Computed values

- LaThB2N2 (C2/m): r2SCAN meta-GGA net magnetic moment μ 0.00 Bohr magnetons per atom
- NiZr2N2 (I4/mmm, #139): derived from r²SCAN and from harmonic phonons (PBEsol) harmonic heat capacity at 298 K by PBEsol, per volume 2.70 MJ/(m³·K)
- NbO2(ClO2) (C2, #5): HSE06 hybrid DFT calculated band gap E_g 2.77 eV
- Ba3TaCuAs4 (Pnma, #62): HSE06 hybrid DFT calculated band gap E_g 1.58 eV
- BaTlSn (P3m1, #156): r2SCAN meta-GGA E_f -0.58 eV per atom
- Na2PdC2 (P-3m1, #164): r2SCAN meta-GGA (remark: without LO-TO splitting) maximum zone-center phonon frequency (no LO-TO splitting) 1887 cm⁻¹; vs experiment: highest zone-centre phonon = 1862 cm⁻¹ (powder, Raman)
- TiNb8C8 (P-31m, #162): GGA-PBEsol theoretical density 7.54 g/cm3, total DOS at the Fermi energy 0.27 per eV per atom
- Li19Cu6Cl17 (Cmmm, #65): r2SCAN meta-GGA solar absorptivity of a planar surface 70 %, E_p,mid/E_p,max of the three principal plasma energies 0.96
- Pt2CuZn (Fm-3m): GGA-PBEsol ρ(300 K) for 8 nm × 8 nm wire 28.9 uOhm cm
- K3ScCl6 (P21/c, #14): r²SCAN+rVV10 theoretical density 2.29 g/cm3, energy relative to the most stable decomposition products -37 meV per atom, cohesive energy of the solid 3.92 eV per atom
- Li2OsSi (P4/nmm, #129): r2SCAN meta-GGA average volume per atom 13.1 Å3/atom
- HgInSb (P63/mmc, #194): r²SCAN+rVV10 smallest unscreened plasma frequency for any polarisation direction 2.86 eV, largest principal plasma frequency 4.17 eV, RMS Fermi velocity v_F,rms 7.95 10⁵ m/s, ρ_0λ 30.5 10⁻¹⁶ Ω m², best-axis ρλ product 26.5 10⁻¹⁶ Ω m², ρλ along the worst axis 44.1 10⁻¹⁶ Ω m²
- LuBe2B6 (Immm, #71): a learned potential, quasi-harmonic to first order, on a structure that the potential relaxed and DFT didn't MLIP-predicted c-axis CTE at room temperature 2.3 ppm/°C
- Ag2O (P42/mnm, #136): a learned potential, on a structure that the potential relaxed and DFT didn't volume after relaxation with a machine-learning interatomic potential instead of DFT 15.36 Å3/atom, E_f (MLIP energy and geometry, not DFT-relaxed) 0.027 eV per atom, ΔE_MLIP vs. competing phases (MLIP-relaxed, not DFT-relaxed) 102 meV per atom; vs experiment: Ag2O (Pn-3m): volume = 17.98 Å³/atom (diffraction), formation enthalpy = -31.05 kJ/mol (298.15 K)
- Cu3TaTe4 (P-43m): r²SCAN+rVV10 lowest Γ-point optical vibrational wavenumber 64 cm⁻¹, maximum phonon frequency ω_max 228 cm⁻¹
- LiZn2GaO4 (Pc): r²SCAN, averaged at 300 K average effective mass of holes 2.64 m0